{"formula": "cubic BaFeO3", "sg": "Pm-3m", "case": "AFM, alternating (111) planes", "observed": "BaFeO3 (R3m): volume = 13.08 Å³/atom (293 K, diffraction)", "xc": "BLYP", "average volume per atom [Å^3/atom]": 13}
{"formula": "tetragonal MnCo2Ni", "sg": "P4mm", "xc": "DFT-PBE", "calculated density [g cm⁻³]": 8.801, "average distance from each atom to its closest neighbor [angstrom]": 2.467, "length of lattice vector a [angstrom]": 2.485, "average Mn-site bond length (12 nearest neighbors) [angstrom]": 2.499}
{"formula": "hexagonal CaCuP", "sg": "P6_3/mmc", "case": "-1.5% isotropic strain within the (0001) plane", "observed": "CaCuP (hexagonal, planar Cu-P sheets, P63/mmc): band gap = 0.9 eV (film, optical transmission and reflection)", "xc": "DFT-PBEsol", "calculated E_gap [eV]": 0.0}
{"formula": "cubic Cs2CdPbI6", "sg": "Fm-3m", "xc": "DFT (LDA)", "formation energy [eV/atom]": -1.4}
{"formula": "trigonal YLuO3", "sg": "P-3m1", "case": "+0.5% isotropic strain within the (0001) plane", "xc": "DFT-PBEsol", "length of lattice vector a [angstrom]": 3.602, "c-axis length [angstrom]": 11.35, "calculated density [g cm⁻³]": 8.119, "average distance from each atom to its closest neighbor [angstrom]": 2.232, "d_min(Lu–first shell) [angstrom]": 2.152, "longest center-to-vertex distance in the Lu coordination polyhedron [angstrom]": 2.494}
{"formula": "orthorhombic ZnSiP2", "sg": "Ama2", "xc": "revPBE", "average volume per atom [Å^3/atom]": 20}
{"formula": "hcp Ir", "case": "pressure: 20 GPa", "xc": "MEAM (force field)", "min. optical phonon freq. at Γ (imag. as negative) [1/cm]": 153.4}
{"formula": "tetragonal SrSnHf2O6", "sg": "P4/mmm", "xc": "DFT (LDA)", "remark": "doubtful: it includes the strain energy of another functional's geometry", "formation energy [eV/atom]": -3.2}
{"formula": "α-MoB2", "sg": "P6/mmm", "xc": "DFT (LDA)", "DOS within ~0.2 eV of E_F [states/eV per atom]": 0.473, "mean carrier speed at the Fermi energy [10⁵ m/s]": 6.703}
{"formula": "tetragonal ZrHfO4", "sg": "P-4m2", "case": "+2% biaxial strain in (001), no Poisson relaxation", "xc": "PET-MAD-S 1.6 (machine-learned potential)", "min. optical phonon freq. at Γ (imag. as negative) [1/cm]": -43.39}
{"formula": "GaAl2Sb3", "sg": "P3m1", "xc": "GW (G0W0@PBE)", "calculated E_gap [eV]": 1.1}
{"formula": "trigonal Cd3Hg3SSe5", "sg": "P3m1", "xc": "LAK", "calculated smallest direct gap [eV]": 0.193}
{"formula": "tetragonal HfGeO4", "sg": "I4_1md", "case": "at the lattice parameters of HfSnO4", "xc": "DFT-HSE06", "calculated E_gap [eV]": 2.6}
{"formula": "CuInSn2", "sg": "P-3m1", "xc": "WC", "formation energy [eV/atom]": 0.0}
{"formula": "CoNi2O4 spinel", "sg": "Fd-3m", "xc": "DFT (LDA)", "remark": "doubtful", "calculated E_gap [eV]": 0.0}
{"formula": "CdHgTe2", "sg": "P3m1", "case": "+2% biaxial strain in the (0001) plane", "xc": "DFT (LDA)", "remark": "without LO-TO splitting", "ω_max(Γ) [1/cm]": 147}